First-principles data

Experimentally, NiFe (P4/mmm) has a volume of 11.49 Å³/atom (diffraction). We ran vdW-DF-cx on tetrataenite (NiFe) and found that its volume is 10.8 Å^3/atom. When Ni4Hf3 (#148) is calculated with DFT-PBE, the volume is 15.4 Å^3/atom. When Ti2GeO6 (#21) (+2.4% uniaxial deformation along [100]) is calculated with CHGNet 0.3.0 (machine-learned potential), the volume is 19.3 Å^3/atom. We ran DFT-PBEsol on Sn2AuFe9 (#65) and found that its volume is 13.0 Å^3/atom.